With LDA (VWN), we obtain for orthorhombic intermetallic InPtZn (Imma, No. 74) (+2.4% uniaxial deformation along [001]) an electronic DOS in a window of about ±0.2 eV centered on the Fermi energy of 0.330 states/eV per atom.
With DFT (r2SCAN), we obtain for 2H-silver cobaltite (P6₃/mmc, No. 194) (under biaxial strain of +2.25% in the (0001) plane, other dimensions fixed) a strain energy of 13.63 meV/atom and an average in-plane stress (tensile positive) of 8.466 GPa.
Calculations on rock-salt carborundum (Fm3̄m, No. 225) with rev-vdW-DF2 yield a formation enthalpy of 0.45 eV atom⁻¹. In the lab, SiC (3C, F-43m) shows a formation enthalpy of -66.9 kJ/mol (300 K).
With GW (G0W0@LDA), we obtain for tetragonal ordered In₀.₅Al₀.₅Sb (P4̄m2, No. 115) (+0.5% uniaxial deformation along [100]) a computed min. direct gap of 0.939 eV.
With DFT-PBE, we obtain for monoclinic GeSi₂O₆ (C2, No. 5) (lattice fixed to that of SnSi₂O₆) a computed min. direct gap of 4.343 eV.
Calculations on rhombohedral ordered GaP₀.₂As₀.₈ (R3m, No. 160) with DFT-PBEsol yield a V/N of 22.1 Å3/atom.
Calculations on Ni3Al4 (C2/m) (-1% uniaxial strain along [010]) with DFT-PBE yield a computed energy band gap of 0.00 eV.
Calculations on trigonal ordered In₀.₂₅Ga₀.₇₅Te₀.₂₅Se₀.₇₅ (P3m1, No. 156) with PBE+D3(BJ) (remark: without LO-TO splitting) yield a highest Γ-point phonon frequency of 288 cm-1.
With WC, we obtain for rhombohedral iron nickel sulfide (FeNi₃S₈) (R3̄, No. 148) an electronic DOS in a window of about ±0.4 eV centered on the Fermi energy of 0.689 states/eV per atom.
With revTPSS, we obtain for rhombohedral Rb₆OBr₄ (R3̄c, No. 167) (remark: doubtful: it includes the strain energy of another functional's geometry) a formation enthalpy of -1.64 eV atom⁻¹.
Calculations on monoclinic rubidium potassium vanadium oxide (Rb₂K₄V₂O₇) (Pc, No. 7) with PBE+U yield a formation enthalpy of -2.11 eV atom⁻¹.
With WC, we obtain for a two-dimensional structure of MoTe₂ (molybdenum(IV) telluride) a CBM depth below vacuum of 3.73 eV.
With DFT (r2SCAN), we obtain for monoclinic ordered W₀.₂₅Mo₀.₇₅ (P2/m, No. 10) (-2.4% uniaxial deformation along [001]) a V/N of 15.6 Å3/atom.
Calculations on NaAu2 (Fd-3m) (-1% biaxial strain in the (001) plane) with PET-MAD-S 1.6 (machine-learned potential) (remark: without LO-TO splitting) yield a highest Γ-point phonon frequency of 202 cm-1.
With HSE06@PBE, we obtain for 4H-SnS2 (P63mc) a computed energy band gap of 1.89 eV. Experiment gives SnS2 (P63mc) a band gap of 2.22 eV (4-layer polytype, optical absorption).
Calculations on hexagonal ordered W₀.₅Mo₀.₅SSe (P6̄m2, No. 187) with PBE+D3(BJ) yield a formation enthalpy of -0.77 eV atom⁻¹.
With DFT-PBEsol, we obtain for cubic tantalum titanium carbide (TaTi₃C₄) (Pm3̄m, No. 221) a formation enthalpy of -0.96 eV atom⁻¹.
Calculations on NaCl-type tungsten mononitride with PET-OMat-S (machine-learned potential) yield a V/N of 10.5 Å3/atom. Experimentally, WN (P-6m2) has a volume of 10.23 Å³/atom (diffraction).
With DFT-PBE, we obtain for MnFeNi2P2 (Pmn21) (-1% uniaxial strain along [100]) an electronic DOS in a window of about ±0.4 eV centered on the Fermi energy of 0.698 states/eV per atom, a spin polarisation in the vicinity of the Fermi level of -51.49 %, a maximum spin magnetic moment on a single atom of 2.112 μ_B, a strain energy of 0.619 meV/atom and a stress along the uniaxial loading direction (positive for tension) of -1.719 GPa.
Calculations on trigonal lead bismuth selenide (Pb₂Bi₂Se₅) (P3̄m1, No. 164) with rev-vdW-DF2 yield an average electron effective mass of 0.14 mₑ.
With DFT-PBEsol, we obtain for gamma-trigermanium tetranitride (Fd3̄m, No. 227) an ε(0) of 15.6. Experiment gives Ge3N4 (phase not stated) a static permittivity of 6.5 (film).
With DFT (r2SCAN), we obtain for Pb2TiSnO6 (Fm-3m) (remark: doubtful: it includes the strain energy of another functional's geometry) a formation enthalpy of -2.08 eV atom⁻¹.
With DFT (r2SCAN), we obtain for cubic ordered Mg₂Sn₀.₅Si₀.₅O₄ (F4̄3m, No. 216) a V/N of 10.4 Å3/atom.
With PET-OMat-S (machine-learned potential), we obtain for orthorhombic intermetallic MnFe₂Pt₂Ni₇ (Pmmm, No. 47) a V/N of 12.0 Å3/atom.